crystal	space group	experiment	theory	remark	calculated band gap [eV]
NpPuN3	C2/m	-	HSE06	-	0.14
orthorhombic C12H12DyNaO12	C2221	-	HSE06	4f levels left out	3.77
triclinic Li2AgPuBr8	P-1	-	HSE06	-	0.88
FrPb2Cl5	I4/mcm	-	HSE06	-	4.82
Ca2HfZrO6	P21/c	-	HSE06	-	5.86
rhombohedral CrSnO2	R-3m	-	HSE06	-	0.00
rhombohedral NiPd	R-3m	-	HSE06	-	0.00
tetragonal Gd2TiMoO8	I-4	-	HSE06	-	3.86
Cs2Na2CeO4	C2/m	-	HSE06	-	4.10
orthorhombic La3Zn3Ga2	Cmcm	-	r²SCAN	-	0.00
Zn3MoN4	Pmn21	-	HSE06	-	3.29
monoclinic KAg2PSe3S	Cm	-	HSE06	-	1.48
triclinic PbY6O12	P-1	-	HSE06	-	1.71
tetragonal Cs2HgBr2F2	I4/mmm	-	HSE06	-	3.38
triclinic C20H16CoN6O10	P-1	-	HSE06	-	3.88
Ca4PdO6	R-3c	-	HSE06	-	3.59
rhombohedral CsEr6CI12	R-3	-	HSE06	4f levels left out	0.92
Rb2PuS3	C2/m	-	HSE06	-	1.61
monoclinic BaGa2SnS6	C2/c	-	HSE06	-	1.29
tetragonal MnRh2Ir	I-4m2	-	r²SCAN	-	0.00
tetragonal LiYbO2	I41/amd	-	HSE06	-	4.80
bobierrite (Mg3(PO4)2·8H2O)	-	-	HSE06	-	6.98
Pb3MnCl8	C222	-	HSE06	-	3.56
TcICl3	Cc	-	HSE06	-	1.93
trigonal Fr2NaCoH6	P-3m1	-	HSE06	-	3.90
monoclinic RbTlMoO4	P21/m	-	HSE06	-	4.13
tetragonal La3Pt2Si2N3	I4/mmm	-	HSE06	-	0.00
triclinic C16H14CdN6S4	P-1	-	HSE06	-	3.37
Sm4HoN5	I4	-	HSE06	4f levels left out	0.72
monoclinic Hg5I2	C2/m	-	HSE06	-	0.63
monoclinic CrNbO4	P2/c	CrNbO4 (alloy, P42/mnm): band gap = 2.39 eV (UV-vis diffuse reflectance)	r2SCAN+U	-	2.24
monoclinic CuTaNbTe4	Pm	-	r²SCAN	-	0.00